First-principles data

| Compound | Symmetry | System | Method | Remark | Result | expt. |
|---|---|---|---|---|---|---|
| stishovite (SiO2) | #136 | (100) slab, film 8.5 angstroms in thickness | HSE06@PBE | - | calculated band gap 6.51 eV | bulk SiO2 (P42/mnm): optical gap 8.75 eV (single crystal, 290 K, optical absorption threshold) |
| alpha-CuInSe2 (110) surface | - | film 8.3 angstroms in thickness | GGA-PBE | - | electron affinity 4.41 eV | CuInSe2 (chalcopyrite, I-42d): electron affinity 4.58 eV (300 K) |
| LaFe4P12 | Im-3 | neutral Fe vacancy, 34-atom cell | DFT-LDA | doubtful: the average over energy may be far from the value at the Fermi level itself, and can even change the other way | density of states within about 0.4 eV of the Fermi level 0.241 states/eV per atom | - |
| Sn5Ge3 | #215 | Al(Ge), 1 in every 12 substituted | r2SCAN meta-GGA | - | lattice constant a 6.246 Å; mean distance from the doped site to its 4 nearest neighbours 2.676 Å; change in volume per atom 0.157 % | - |
| C | - | As(C) in a sheet, 1 in every 54 substituted | GGA-PBE | - | lattice constant a 2.469 Å; height between the outermost atoms 1.819 Å; mean distance from the doped site to its 3 nearest neighbours 1.918 Å; change in area per atom 0.180 % | - |
| hexagonal MgB2 | - | - | r2SCAN meta-GGA | doubtful: it includes the strain energy of another functional's geometry | formation energy -0.19 eV/atom | formation enthalpy -51.5 kJ/mol (calorimetry) |
| CSi4 | C2/m | - | GGA-PBEsol | - | density of states within about 0.4 eV of the Fermi level 0.126 states/eV per atom | - |
| BaTiO3 | #20 | neutral Ti(Ba) (site 1 of 2), 30-atom supercell | LDA+U | - | net spin moment of the cell 2 μB; largest spin moment on one atom 0.940 μB | - |